Relaxed structures from a DFT study of interstitial Ar in SrBi2Ta2O9 (Cmc21)

They can include metastable forms and reference structures, such as a clean host or a free molecule. Learned potentials proposed many of the starting structures, and made any amorphous part.

A periodic cell (ArBi16O72Sr8Ta16), relaxed in r2SCAN with forces of up to 0.24 eV/Å left:
113
Lattice="0 0 -11.1166 0 11.1055 -5.5583 12.5713 -2.7764 0" pbc="T T T"
O 10.442 8.413 -15.544
O 1.779 8.368 -15.401
O 6.304 8.433 -15.033
O 0.055 6.71 -14.151
O 8.615 4.517 -14.087
Sr 0.021 9.721 -14.059
Ta 10.455 4.192 -14.048
Ta 2.079 6.955 -13.989
O 3.968 7.346 -13.991
Bi 5.016 4.005 -13.493
Bi 7.557 6.784 -13.516
Bi 5.045 9.604 -13.486
O 2.128 5.441 -12.77
O 10.548 8.237 -12.811
O 10.513 2.735 -12.744
O 10.979 5.506 -12.677
O 1.738 2.703 -12.603
O 1.729 8.251 -12.599
O 6.321 2.705 -12.321
O 6.249 5.503 -12.326
O 6.324 8.246 -12.297
O 8.732 6.565 -11.499
O 8.669 1.023 -11.371
O 3.992 9.387 -11.36
Ta 10.514 1.387 -11.263
O 3.972 3.764 -11.344
O 0.055 4.417 -11.3
Ta 10.568 6.934 -11.32
O 0.076 9.923 -11.32
Sr 12.567 -1.427 -11.235
Ta 2.128 4.152 -11.22
Sr 0.046 6.932 -11.184
Ta 2.132 9.717 -11.23
Bi 5.046 1.499 -10.788
Bi 4.992 7.119 -10.839
Bi 7.513 -1.269 -10.741
Bi 7.448 4.273 -10.735
O 10.686 8.528 -10.106
O 2.063 0.111 -9.991
O 10.561 2.83 -9.955
O 2.195 5.657 -9.982
O 10.9 0.044 -9.876
O 10.929 5.574 -9.896
O 1.739 2.847 -9.83
O 1.824 8.387 -9.822
O 6.048 5.507 -9.656
O 6.284 0.076 -9.552
O 6.29 2.772 -9.546
O 6.212 8.432 -9.532
Ar 8.992 7.182 -8.865
O 8.636 -1.018 -8.551
O 0.011 1.145 -8.556
O 8.612 4.365 -8.576
Ta 10.481 -1.362 -8.488
Ta 2.06 1.388 -8.455
O 3.952 1.669 -8.529
Ta 10.451 4.178 -8.486
O 0.095 6.719 -8.489
Sr 0.011 4.2 -8.446
Ta 2.178 6.939 -8.429
O 4.064 7.273 -8.429
Sr 0.05 9.709 -8.427
Bi 7.548 1.229 -7.99
Bi 4.824 3.75 -7.937
Bi 4.96 9.656 -7.941
Bi 6.709 6.663 -7.775
O 2.111 -0.108 -7.216
O 10.539 2.72 -7.18
O 2.229 5.419 -7.213
O 10.895 -0.039 -7.078
O 1.674 2.715 -7.091
O 10.843 5.538 -7.114
O 10.644 8.355 -7.148
O 1.786 8.26 -7.044
O 6.331 -0.111 -6.758
O 6.271 2.61 -6.78
O 6.132 8.412 -6.618
O 5.793 5.259 -6.463
O 8.558 6.66 -5.854
O 3.876 3.524 -5.799
O 0.072 4.449 -5.752
O 8.654 1.017 -5.74
Sr 0.044 1.378 -5.673
Ta 10.484 1.389 -5.695
Ta 2.086 4.158 -5.664
Sr 12.552 4.208 -5.69
Ta 10.394 6.949 -5.723
O 3.959 9.477 -5.68
Ta 2.093 9.725 -5.67
O 0.019 9.9 -5.723
Bi 7.528 -1.245 -5.154
Bi 4.998 1.501 -5.156
Bi 7.396 4.322 -5.171
Bi 4.866 7.173 -4.957
O 2.168 0.103 -4.434
O 10.496 2.866 -4.41
O 2.269 5.637 -4.418
O 10.978 0.111 -4.296
O 1.706 2.841 -4.261
O 10.816 5.619 -4.325
O 6.266 2.857 -3.997
O 6.295 0.065 -3.943
O 6.212 5.658 -3.91
O 8.727 -0.953 -3.009
O 0.076 1.158 -2.979
O 3.986 1.742 -2.98
Ta 10.577 -1.326 -2.941
Ta 2.115 1.415 -2.889
Sr 0.042 4.208 -2.868
Bi 7.592 1.219 -2.406
O 2.125 -0.113 -1.666
O 10.958 0.001 -1.549
O 6.283 -0.037 -1.209

A periodic cell (ArBi16O72Sr8Ta16), relaxed in r2SCAN with forces of up to 0.20 eV/Å left:
113
Lattice="0 0 -11.1166 0 11.1055 -5.5583 12.5713 -2.7764 0" pbc="T T T"
O 10.528 8.38 -15.595
O 1.704 8.341 -15.408
O 6.312 8.401 -15.079
O 8.64 4.525 -14.098
O 0.024 6.657 -14.092
O 3.957 7.25 -14.137
Ta 10.481 4.14 -14.038
Ta 2.103 6.915 -14.011
Sr 0.064 9.678 -14.008
Bi 4.954 4.037 -13.49
Bi 7.491 6.72 -13.549
Bi 5.006 9.522 -13.542
O 10.798 8.097 -12.879
O 10.453 2.633 -12.788
O 2.147 5.42 -12.777
O 1.672 2.694 -12.605
O 10.959 5.406 -12.63
O 1.771 8.236 -12.612
O 6.23 2.699 -12.305
O 6.272 5.449 -12.298
O 6.197 8.154 -12.334
O 0.009 4.403 -11.354
O 8.622 0.997 -11.335
Ta 10.481 1.349 -11.269
Sr 0.016 1.35 -11.258
O 3.951 3.79 -11.336
O 8.728 6.435 -11.349
Ta 10.566 6.847 -11.276
O 4.008 9.317 -11.268
Ta 2.093 4.131 -11.235
Sr 0.054 6.901 -11.205
Ta 2.151 9.687 -11.215
O 0.095 9.868 -11.242
Bi 7.552 -1.24 -10.751
Bi 4.989 7.079 -10.772
Bi 5.008 1.526 -10.694
Bi 7.582 4.348 -10.732
O 2.157 0.053 -9.968
O 10.466 2.809 -9.985
O 2.104 5.62 -9.981
O 10.562 8.327 -9.986
O 11 0.027 -9.903
O 10.931 5.537 -9.871
O 1.742 2.815 -9.846
O 1.779 8.346 -9.822
O 6.276 5.62 -9.554
O 6.257 0.052 -9.524
O 6.307 2.842 -9.523
O 6.15 8.331 -9.431
O 8.775 -0.948 -8.842
Ta 10.592 -1.401 -8.555
O 0.07 1.148 -8.616
O 8.642 4.546 -8.592
O 3.969 1.77 -8.53
O 12.566 3.888 -8.516
Ta 10.481 4.135 -8.472
Sr 0.001 9.684 -8.454
Ta 2.126 1.382 -8.449
Sr 0.018 4.155 -8.437
Ta 2.107 6.918 -8.436
O 3.952 7.215 -8.409
Bi 7.456 1.24 -7.952
Bi 5.036 4.034 -8.002
Bi 7.492 6.805 -7.974
Bi 4.86 9.484 -7.773
O 2.138 -0.125 -7.195
O 10.429 2.639 -7.217
O 2.068 5.397 -7.216
O 10.459 8.181 -7.238
O 10.893 -0.101 -7.098
O 1.7 2.667 -7.054
O 10.878 5.453 -7.073
O 1.706 8.241 -7.058
O 6.132 -0.033 -6.801
O 6.275 2.74 -6.757
O 6.275 5.455 -6.777
O 6.271 8.211 -6.725
Ar 8.778 -1.924 -6.453
O 12.556 1.602 -5.762
O 3.924 3.824 -5.752
O 8.617 6.56 -5.763
O 0.039 9.936 -5.776
O 8.583 1.022 -5.732
Sr 0.001 1.317 -5.664
Ta 10.429 1.327 -5.702
Ta 2.04 4.139 -5.675
Sr 12.566 4.118 -5.658
Ta 10.456 6.885 -5.709
O 3.939 9.272 -5.692
Ta 2.065 9.682 -5.661
Bi 4.835 1.767 -5.157
Bi 7.519 4.303 -5.213
Bi 5.013 7.077 -5.16
Bi 7.005 -0.976 -4.822
O 2.18 0.078 -4.411
O 10.484 2.809 -4.427
O 2.093 5.609 -4.427
O 10.855 -0.019 -4.32
O 1.642 2.795 -4.311
O 10.888 5.571 -4.307
O 6.245 2.941 -3.994
O 6.29 5.643 -3.995
O 5.829 0.308 -3.657
O 8.575 -1.094 -2.993
O 3.855 1.976 -3.005
Ta 10.424 -1.424 -2.935
O 0.019 1.107 -2.948
Ta 2.058 1.39 -2.889
Sr 12.539 1.362 -2.892
Bi 7.42 1.281 -2.291
O 2.203 -0.119 -1.644
O 10.849 -0.115 -1.538
O 6.195 -0.093 -1.11

A periodic cell (ArBi16O72Sr8Ta16, charge +2), relaxed in HSE06 with forces of up to 0.12 eV/Å left:
113
Lattice="0 0 -11.1166 0 11.1055 -5.5583 12.5713 -2.7764 0" pbc="T T T"
O 1.742 8.298 -15.4
O 10.578 8.273 -15.436
O 6.335 8.584 -15.237
O 3.979 7.583 -14.252
O 8.69 4.307 -14.182
O 0.076 6.691 -14.061
Ta 10.519 4.139 -13.982
Ta 2.085 6.867 -13.951
Bi 7.778 7.647 -13.973
Sr 0.032 9.661 -13.963
Bi 5.079 9.746 -13.513
O 3.937 6.529 -13.288
O 10.605 2.665 -12.676
O 10.469 8.179 -12.661
O 1.697 2.656 -12.601
O 1.821 5.362 -12.639
O 10.868 5.449 -12.587
O 1.739 8.223 -12.607
Ar 6.473 5.475 -12.518
O 6.38 8.366 -12.529
O 6.15 2.645 -12.442
O 3.915 3.715 -11.387
O 8.635 1.059 -11.338
O 3.991 9.283 -11.321
O 0.075 9.889 -11.29
Sr 0.013 1.327 -11.158
Ta 10.513 1.35 -11.199
Ta 2.08 4.094 -11.188
Sr 0.036 6.843 -11.216
Ta 10.487 6.857 -11.163
Ta 2.072 9.653 -11.212
O 12.54 1.469 -11.093
O 8.704 6.472 -10.992
Bi 7.668 -0.973 -10.893
Bi 5.103 1.615 -10.678
Bi 4.946 7.356 -10.633
Bi 7.876 4.313 -10.355
O 2.104 -0.016 -9.895
O 10.441 2.796 -9.902
O 2.159 5.526 -9.895
O 10.589 8.32 -9.885
O 10.74 -0.053 -9.803
O 1.745 2.711 -9.81
O 10.995 5.501 -9.807
O 1.737 8.282 -9.848
O 6.44 0.166 -9.553
O 6.383 2.862 -9.478
O 6.394 5.597 -9.492
O 6.339 8.496 -9.546
O 3.98 7.315 -8.612
O 8.624 -1.399 -8.529
O 4.012 1.649 -8.505
O 0.065 6.589 -8.505
O 12.566 -1.675 -8.45
Ta 10.576 -1.44 -8.394
Ta 2.188 1.35 -8.421
Sr 0.052 4.064 -8.394
Ta 10.649 4.114 -8.387
O 8.735 4.475 -8.439
Ta 2.134 6.897 -8.417
Sr 0.048 9.684 -8.415
Bi 5.114 4.112 -7.951
Bi 7.551 6.861 -8.014
Bi 7.576 1.331 -7.916
Bi 5.03 9.664 -7.867
O 2.16 -0.132 -7.143
O 10.573 2.648 -7.125
O 2.187 5.449 -7.134
O 1.735 8.21 -7.058
O 10.529 8.226 -7.128
O 10.849 -0.109 -7.033
O 1.767 2.659 -7.044
O 10.975 5.441 -7.032
O 6.315 0.03 -6.763
O 6.331 2.715 -6.812
O 6.29 5.551 -6.81
O 6.318 8.276 -6.837
O 3.998 3.761 -5.775
O 8.708 6.552 -5.752
O 3.969 9.388 -5.838
O 8.685 1.046 -5.68
O 0.084 4.31 -5.736
O 0.054 9.895 -5.732
Sr 0.042 1.323 -5.637
Ta 10.533 1.334 -5.616
Ta 2.146 4.094 -5.643
Sr 0.072 6.852 -5.59
Ta 10.55 6.882 -5.648
Ta 2.105 9.642 -5.622
Bi 5.108 1.572 -5.335
Bi 5.162 7.108 -5.319
Bi 7.636 -1.127 -5.078
Bi 7.621 4.482 -5.066
O 2.112 -0.019 -4.35
O 10.925 -0.041 -4.279
O 10.641 2.745 -4.325
O 1.784 2.758 -4.263
O 2.175 5.537 -4.322
O 10.91 5.513 -4.273
O 6.471 5.921 -4.088
O 6.347 0.188 -4.011
O 6.232 2.893 -4.022
O 8.669 -1.084 -3.026
Ta 10.503 -1.423 -2.864
O 0.04 1.114 -2.941
O 3.939 1.637 -2.915
Sr 0.012 4.126 -2.864
Ta 2.021 1.302 -2.849
Bi 7.484 1.413 -2.487
Bi 4.658 3.584 -2.545
O 2.09 -0.138 -1.591
O 10.887 -0.101 -1.478
O 6.327 -0.04 -1.245

A periodic cell (ArBi16O72Sr8Ta16, charge +1, net moment 1 μB), relaxed in HSE06 with forces of up to 0.16 eV/Å left:
113
Lattice="0 0 -11.1166 0 11.1055 -5.5583 12.5713 -2.7764 0" pbc="T T T"
O 10.501 8.364 -15.479
O 1.739 8.403 -15.391
O 6.354 8.356 -15.083
O 8.731 4.45 -14.237
O 0.081 6.746 -14.083
O 3.976 7.35 -14.141
Ta 10.564 4.181 -14.027
Ta 2.14 6.977 -13.981
Sr 0.023 9.731 -13.985
Bi 5.081 9.527 -13.518
Bi 7.512 6.831 -13.431
O 10.664 2.702 -12.716
O 2.172 5.488 -12.741
O 10.622 8.327 -12.701
O 1.892 2.743 -12.596
O 6.073 5.522 -12.583
O 10.879 5.545 -12.639
O 1.764 8.279 -12.599
O 6.067 2.705 -12.493
O 6.323 8.285 -12.321
O 8.651 6.885 -11.402
O 8.746 0.975 -11.296
Ar 8.757 4.04 -11.329
O 0.147 4.391 -11.271
O 3.961 9.437 -11.267
O 0.035 9.939 -11.278
Sr 0.088 1.391 -11.222
Ta 10.553 1.365 -11.212
Ta 2.136 4.202 -11.197
Sr 0.02 6.955 -11.192
Ta 10.484 6.971 -11.225
Ta 2.062 9.74 -11.206
O 4.052 3.964 -11.139
Bi 6.112 4.242 -10.884
Bi 7.625 -1.304 -10.691
Bi 4.817 7.41 -10.629
Bi 4.899 1.161 -10.55
O 2.127 0.1 -9.988
O 10.987 0.014 -9.876
O 10.658 2.768 -9.851
O 10.838 5.588 -9.853
O 2.163 5.688 -9.95
O 10.582 8.403 -9.9
O 1.819 2.848 -9.82
O 1.716 8.403 -9.849
O 6.191 2.573 -9.578
O 6.269 8.521 -9.562
O 6.281 -0.09 -9.499
O 5.965 5.759 -9.398
O 8.707 -1.022 -8.589
O 0.062 1.158 -8.565
O 3.917 7.535 -8.562
Ta 10.552 -1.368 -8.461
O 3.98 1.491 -8.531
O 0.101 6.749 -8.484
Ta 2.087 1.395 -8.427
Sr 0.038 4.212 -8.447
Ta 10.459 4.204 -8.424
Ta 2.07 6.971 -8.414
Sr 0.018 9.75 -8.434
O 8.668 4.519 -8.293
Bi 7.507 6.615 -7.981
Bi 7.58 1.209 -7.902
Bi 5.037 9.523 -7.823
Bi 4.936 3.94 -7.667
O 2.053 -0.089 -7.183
O 2.244 5.486 -7.184
O 10.95 -0.014 -7.096
O 1.795 2.728 -7.061
O 10.603 2.75 -7.123
O 10.972 5.538 -7.083
O 10.526 8.302 -7.145
O 1.733 8.296 -7.028
O 6.304 2.597 -6.772
O 6.307 8.181 -6.755
O 6.36 -0.127 -6.741
O 6.263 5.393 -6.744
O 8.706 1.079 -5.837
O 0.103 4.412 -5.787
O 8.69 6.53 -5.819
Ta 10.535 1.384 -5.686
O 3.985 3.793 -5.706
Sr 0.028 6.949 -5.651
Ta 10.52 6.936 -5.686
O 3.986 9.412 -5.729
Ta 2.103 9.709 -5.651
O 0.048 9.988 -5.745
Sr 0.034 1.378 -5.643
Ta 2.08 4.178 -5.631
Bi 5.109 1.374 -5.201
Bi 7.659 4.331 -5.172
Bi 7.582 -1.269 -5.126
Bi 5.081 7.078 -5.133
O 2.09 0.109 -4.411
O 10.619 2.804 -4.367
O 2.156 5.641 -4.392
O 10.953 0.042 -4.312
O 1.729 2.862 -4.268
O 10.944 5.586 -4.314
O 6.315 2.843 -4.097
O 6.31 5.57 -4.071
O 6.404 0.14 -3.982
O 3.977 1.747 -3.134
O 8.711 -0.953 -2.96
Ta 10.533 -1.34 -2.876
O 0.087 1.196 -2.908
Ta 2.128 1.4 -2.875
Bi 4.952 3.9 -2.839
Sr 0.058 4.203 -2.848
Bi 7.535 1.206 -2.312
O 2.184 -0.077 -1.639
O 10.984 -0.018 -1.507
O 6.364 -0.1 -1.117

A periodic cell (ArBi16O72Sr8Ta16), relaxed in HSE06 with forces of up to 0.11 eV/Å left:
113
Lattice="0 0 -11.1166 0 11.1055 -5.5583 12.5713 -2.7764 0" pbc="T T T"
O 10.557 8.355 -15.489
O 1.746 8.388 -15.396
O 6.353 8.332 -15.103
O 8.753 4.418 -14.266
O 3.98 7.319 -14.172
O 0.105 6.729 -14.076
Ta 10.58 4.17 -14.045
Ta 2.141 6.965 -13.978
Sr 0.028 9.733 -13.99
Bi 5.084 9.567 -13.501
Bi 7.481 6.841 -13.437
O 10.709 2.675 -12.736
O 2.2 5.479 -12.73
O 10.895 5.537 -12.653
O 10.603 8.311 -12.709
O 1.92 2.741 -12.592
O 6.06 5.552 -12.596
O 1.786 8.272 -12.603
O 6.077 2.67 -12.495
O 6.333 8.322 -12.333
Ar 8.846 4.017 -11.428
O 8.649 6.868 -11.381
O 8.754 0.98 -11.268
O 0.171 4.372 -11.264
O 3.952 9.478 -11.259
O 0.028 9.935 -11.301
Sr 0.091 1.387 -11.221
Ta 10.559 1.352 -11.22
Ta 2.184 4.187 -11.19
Sr 0.02 6.931 -11.198
Ta 10.481 6.952 -11.234
Ta 2.049 9.736 -11.204
O 4.088 3.962 -11.094
Bi 6.235 4.293 -10.776
Bi 7.634 -1.323 -10.697
Bi 4.934 1.191 -10.572
Bi 4.806 7.427 -10.6
O 2.098 0.081 -9.979
O 10.993 0.009 -9.872
O 10.682 2.759 -9.86
O 10.844 5.573 -9.856
O 2.183 5.686 -9.948
O 1.677 8.39 -9.864
O 10.617 8.385 -9.909
O 1.837 2.834 -9.819
O 6.278 8.559 -9.56
O 6.286 -0.132 -9.515
O 6.214 2.458 -9.482
O 5.877 5.904 -9.297
O 8.708 -1.083 -8.65
O 3.876 7.622 -8.583
Ta 10.548 -1.381 -8.468
O 0.057 1.165 -8.544
O 3.973 1.438 -8.518
Sr 0.033 4.19 -8.453
O 0.108 6.723 -8.468
Ta 2.099 1.386 -8.427
Ta 10.425 4.185 -8.439
O 8.636 4.452 -8.375
Ta 2.059 6.967 -8.418
Sr 12.568 6.968 -8.435
Bi 7.485 1.281 -7.997
Bi 7.401 6.729 -8.015
Bi 5 9.587 -7.822
Bi 4.929 3.976 -7.637
O 2.034 -0.095 -7.177
O 2.283 5.491 -7.186
O 10.523 8.282 -7.152
O 10.911 -0.026 -7.088
O 1.81 2.722 -7.063
O 10.577 2.732 -7.129
O 10.926 5.518 -7.086
O 1.72 8.288 -7.029
O 6.322 -0.083 -6.772
O 6.269 8.2 -6.795
O 6.331 2.655 -6.748
O 6.263 5.418 -6.726
O 0.124 4.406 -5.813
O 0.06 9.976 -5.769
O 8.693 1.09 -5.717
Ta 10.502 1.372 -5.685
O 3.995 3.808 -5.705
O 8.686 6.55 -5.723
Sr 0.02 6.939 -5.664
Ta 10.504 6.929 -5.692
O 3.979 9.411 -5.748
Ta 2.088 9.702 -5.654
Sr 0.032 1.371 -5.648
Ta 2.07 4.174 -5.634
Bi 5.09 1.427 -5.169
Bi 7.655 4.341 -5.199
Bi 7.585 -1.208 -5.136
Bi 5.047 7.081 -5.121
O 2.058 0.094 -4.402
O 10.667 2.804 -4.38
O 2.151 5.626 -4.389
O 10.975 0.035 -4.307
O 1.741 2.847 -4.275
O 10.974 5.577 -4.316
O 6.33 2.863 -4.066
O 6.29 5.554 -4.072
O 6.385 0.166 -3.98
O 3.98 1.69 -3.145
O 8.717 -1.021 -3.013
Ta 10.534 -1.355 -2.89
O 0.095 1.194 -2.892
Ta 2.143 1.392 -2.87
Bi 5.011 3.994 -2.764
Sr 0.068 4.182 -2.836
Bi 7.478 1.282 -2.315
O 2.193 -0.084 -1.636
O 10.969 -0.042 -1.503
O 6.362 -0.087 -1.112

A periodic cell (ArBi16O72Sr8Ta16, charge +2), relaxed in DD-RSH-CAM with forces of up to 0.18 eV/Å left:
113
Lattice="0 0 -11.1166 0 11.1055 -5.5583 12.5713 -2.7764 0" pbc="T T T"
O 10.599 8.248 -15.432
O 1.735 8.282 -15.424
O 6.339 8.596 -15.217
O 8.721 4.298 -14.188
O 3.954 7.593 -14.239
O 0.072 6.689 -14.072
Ta 10.545 4.131 -13.992
Ta 2.072 6.865 -13.964
Sr 0.032 9.658 -13.979
Bi 7.767 7.682 -13.943
Bi 5.045 9.737 -13.422
O 3.912 6.532 -13.31
O 10.63 2.675 -12.667
O 10.513 8.197 -12.655
O 1.694 2.663 -12.631
O 1.81 5.375 -12.635
O 10.885 5.453 -12.612
O 1.728 8.226 -12.631
Ar 6.453 5.475 -12.534
O 6.369 8.376 -12.522
O 6.116 2.613 -12.44
O 8.662 1.051 -11.356
O 3.883 3.704 -11.389
O 3.976 9.278 -11.371
O 0.083 9.871 -11.298
Sr 0.011 1.318 -11.179
Ta 10.536 1.344 -11.209
Ta 2.059 4.091 -11.197
Sr 0.041 6.839 -11.228
Ta 10.502 6.85 -11.178
Ta 2.054 9.645 -11.223
O 12.543 1.447 -11.117
O 8.731 6.469 -11.027
Bi 7.681 -0.925 -10.844
Bi 5.094 1.642 -10.589
Bi 4.963 7.359 -10.582
Bi 7.839 4.354 -10.327
O 2.077 -0.041 -9.889
O 10.489 2.765 -9.892
O 2.12 5.498 -9.886
O 1.743 8.269 -9.872
O 10.621 8.293 -9.879
O 10.751 -0.076 -9.831
O 1.725 2.695 -9.834
O 10.999 5.486 -9.832
O 6.477 0.221 -9.556
O 6.341 2.922 -9.455
O 6.423 5.663 -9.473
O 6.303 8.557 -9.54
O 3.955 7.304 -8.631
O 8.65 -1.402 -8.525
O 0.001 1.103 -8.469
O 3.974 1.65 -8.527
O 8.758 4.476 -8.457
O 0.07 6.608 -8.521
Ta 10.594 -1.445 -8.406
Ta 2.154 1.346 -8.432
Sr 0.051 4.075 -8.413
Ta 10.66 4.112 -8.397
Ta 2.115 6.892 -8.426
Sr 0.047 9.677 -8.431
Bi 5.103 4.116 -7.879
Bi 7.557 6.844 -7.93
Bi 7.575 1.329 -7.849
Bi 5.028 9.66 -7.808
O 2.131 -0.117 -7.135
O 10.872 -0.101 -7.065
O 1.749 2.668 -7.071
O 10.61 2.668 -7.118
O 10.987 5.448 -7.058
O 2.152 5.463 -7.127
O 1.733 8.219 -7.082
O 10.565 8.239 -7.121
O 6.302 2.696 -6.792
O 6.309 5.53 -6.787
O 6.281 8.243 -6.826
O 6.309 0.032 -6.747
O 3.97 3.765 -5.809
O 8.738 6.54 -5.787
O 3.947 9.384 -5.847
O 8.715 1.053 -5.735
Sr 0.042 1.311 -5.653
Ta 2.124 4.086 -5.652
O 0.082 4.298 -5.747
Ta 10.568 6.874 -5.656
O 0.057 9.877 -5.743
Ta 10.557 1.328 -5.63
Sr 0.071 6.847 -5.609
Ta 2.087 9.637 -5.628
Bi 5.116 1.587 -5.286
Bi 5.18 7.135 -5.258
Bi 7.634 -1.121 -5.02
Bi 7.627 4.476 -5.006
O 10.928 -0.056 -4.306
O 2.09 -0.048 -4.341
O 1.778 2.74 -4.292
O 10.662 2.72 -4.321
O 2.142 5.516 -4.319
O 10.92 5.496 -4.295
O 6.528 5.962 -4.086
O 6.394 0.247 -4.01
O 6.2 2.937 -4.014
O 8.699 -1.103 -3.046
O 0.041 1.119 -2.958
Ta 10.526 -1.433 -2.875
Ta 2.011 1.295 -2.861
O 3.917 1.636 -2.931
Sr 0.019 4.12 -2.877
Bi 4.63 3.552 -2.498
Bi 7.478 1.412 -2.432
O 2.061 -0.12 -1.581
O 10.895 -0.096 -1.507
O 6.371 -0.077 -1.255

A periodic cell (ArBi16O72Sr8Ta16, charge +1, net moment 1 μB), relaxed in DD-RSH-CAM with forces of up to 0.11 eV/Å left:
113
Lattice="0 0 -11.1166 0 11.1055 -5.5583 12.5713 -2.7764 0" pbc="T T T"
O 10.536 8.363 -15.488
O 1.73 8.377 -15.426
O 6.323 8.372 -15.078
O 8.76 4.44 -14.25
O 3.95 7.329 -14.152
O 0.068 6.766 -14.1
Ta 10.593 4.183 -14.031
Ta 2.122 6.986 -13.988
Sr 0.027 9.741 -14.005
Bi 5.092 9.517 -13.469
Bi 7.532 6.829 -13.354
O 10.695 2.722 -12.715
O 2.104 5.541 -12.703
O 10.889 5.552 -12.655
O 10.666 8.335 -12.712
O 1.871 2.783 -12.633
O 6.133 5.488 -12.562
O 1.749 8.319 -12.64
O 6.079 2.694 -12.517
O 6.309 8.258 -12.317
O 8.69 6.907 -11.418
O 8.767 1.002 -11.334
Ar 8.764 4.058 -11.331
O 0.138 4.373 -11.265
O 3.934 9.422 -11.287
O 0.033 9.929 -11.276
Sr 0.081 1.393 -11.235
Ta 10.57 1.373 -11.219
O 4.03 4.004 -11.206
Ta 2.121 4.204 -11.206
Sr 0.027 6.951 -11.207
Ta 10.522 6.976 -11.231
Ta 2.057 9.737 -11.21
Bi 6.084 4.226 -10.871
Bi 7.609 -1.33 -10.633
Bi 4.826 7.406 -10.58
Bi 4.877 1.117 -10.484
O 2.079 0.057 -9.954
O 10.976 0.018 -9.887
O 1.839 2.824 -9.856
O 10.671 2.773 -9.863
O 2.131 5.647 -9.915
O 10.847 5.592 -9.869
O 1.709 8.381 -9.883
O 10.62 8.403 -9.908
O 6.131 2.568 -9.588
O 6.25 8.545 -9.556
O 6.287 -0.098 -9.485
O 5.992 5.77 -9.409
O 8.722 -1.05 -8.598
O 0.065 1.186 -8.584
O 3.895 7.524 -8.575
Ta 10.561 -1.367 -8.471
O 3.949 1.42 -8.546
Sr 0.038 4.219 -8.462
O 0.094 6.766 -8.505
Ta 2.059 1.395 -8.429
Ta 10.483 4.211 -8.432
Ta 2.051 6.976 -8.421
Sr 0.016 9.758 -8.448
O 8.701 4.541 -8.297
Bi 7.517 6.58 -7.948
Bi 7.584 1.193 -7.841
Bi 5.04 9.499 -7.758
Bi 4.953 3.942 -7.617
O 10.567 8.316 -7.152
O 2.002 -0.04 -7.139
O 10.95 -0.011 -7.114
O 1.802 2.759 -7.098
O 10.635 2.762 -7.133
O 2.184 5.536 -7.15
O 10.985 5.547 -7.097
O 1.723 8.33 -7.067
O 6.27 2.549 -6.772
O 6.378 -0.152 -6.728
O 6.292 5.353 -6.746
O 6.277 8.14 -6.738
O 8.731 1.102 -5.873
O 0.093 4.395 -5.8
O 8.721 6.532 -5.838
O 0.047 9.982 -5.757
Sr 0.035 1.379 -5.655
Ta 10.561 1.391 -5.697
O 3.961 3.842 -5.719
Sr 0.028 6.949 -5.667
Ta 10.54 6.94 -5.697
O 3.954 9.435 -5.746
Ta 2.08 9.713 -5.658
Ta 2.064 4.183 -5.636
Bi 5.128 1.363 -5.171
Bi 7.591 -1.271 -5.057
Bi 7.68 4.343 -5.1
Bi 5.09 7.053 -5.087
O 2.073 0.071 -4.373
O 10.642 2.803 -4.377
O 2.103 5.604 -4.356
O 10.949 0.044 -4.328
O 1.72 2.84 -4.307
O 10.946 5.592 -4.329
O 6.28 2.875 -4.121
O 6.348 5.602 -4.07
O 6.437 0.167 -3.987
O 3.956 1.775 -3.138
O 8.734 -0.985 -2.992
Ta 10.555 -1.339 -2.885
O 0.091 1.22 -2.926
Ta 2.111 1.406 -2.883
Sr 0.059 4.209 -2.863
Bi 4.947 3.86 -2.81
Bi 7.542 1.192 -2.237
O 2.144 -0.021 -1.604
O 10.983 -0.008 -1.526
O 6.4 -0.15 -1.113
